Simulation summary

## Hf1 S1 Te1 [F-43m]
PET-OMat-S (machine-learned potential) results
bulk modulus K: 36 GPa

## Fe3 Ru1 Ti4 [I4/mmm], (001) plane strained biaxially by -2.25%, remaining dimensions unchanged
SevenNet-l3i5 (machine-learned potential) results
strain energy: 21.31 meV atom⁻¹
average in-plane stress (tensile positive): -12.22 GPa

## Ag3CuS2 [I41/a], +0.8% biaxial strain in the (001) plane
PBEsol results
remark: doubtful
harmonic average of the effective mass of holes over crystal directions: 0.588 mₑ

## VCrPt6 [P4/mmm], -1.5% biaxial strain in the (001) plane
r²SCAN results
lattice strain Δd/d0 of the (001) planes: 1.529 %

## montroydite (HgO) [Pnma], -1.6% biaxial strain in the (010) plane
HSE06+D3 results
distance from Hg to its farthest first-shell neighbor: 2.030 angstrom
lattice strain Δd/d0 of the (010) planes: 1.690 %

## CaMoO4 (calcium molybdate) [I41/a], at 16 GPa
DD-RSH-CAM results
calculated electronic band gap: 6.2 eV
measured: CaMoO4 (tetragonal scheelite, I41/a) at ambient pressure: band gap 4.5 eV (single crystal, optical absorption)

## Ba1 Mg1 Te2 [P4/mmm]
SCAN results
remark: doubtful: the gap is so narrow that the bands may be inverted
effective mass of electrons: 0.20 mₑ

## Cu4 Mn1 Te4 [I-42m]
SevenNet-0 (machine-learned potential) results
C44: 16.78 GPa
polycrystalline Poisson's ratio ν (Hill average): 0.391
longitudinal wave speed cL in a polycrystal: 3.250 km s⁻¹
shear sound speed (polycrystalline): 1.374 km s⁻¹
ΘD (elastic): 160.5 K

## Cu1 Ga1 Hg1 Ir1 [I-4m2]
PBEsol results
formation enthalpy: 0.1 eV atom⁻¹

## Ta5Mo2 [C2/m]
MACE-MPA-0 (machine-learned potential) results
V/N: 17 Å^3/atom

## F6 Mg1 Mn1 Rb2 [P4/mmm], (001) plane strained biaxially by +1.5%, remaining dimensions unchanged
PBEsol+DMFT results
remark: not the ground state
largest paramagnetic-state d-shell local moment at long times: 4.922 μ_B
largest unscreened (instantaneous) d-shell local moment: 4.929 μ_B

## Li2KAsI6 [R-3]
PBE0 results
calculated electronic band gap: 4.1 eV